First-principles data

MgMnNNi2 (space group No. 123)
functional: DFT-LDA
electronic density of states near the Fermi level (within about 0.2 eV): 0.794 states/eV per atom
spin polarization ratio near the Fermi energy: -27.08 %
maximum atom-resolved spin moment: 1.222 Bohr magnetons

C8H6N2O2S4 (space group P-1), at 3 GPa
functional: r²SCAN+rVV10
average volume per atom: 10.5 Å^3/atom
expt.: C8H6N2O2S4 (P-1) at ambient pressure: volume 12.81 Å³/atom (298 K, diffraction)

C14H10Cl4FeO2S7 (space group No. 2), at 4 GPa
functional: r²SCAN+D3(BJ)+SOC
calculated electronic band gap: 0.38 eV

LuO6SbZn2 (space group No. 12)
functional: HSE06 hybrid DFT
calculated electronic band gap: 3.54 eV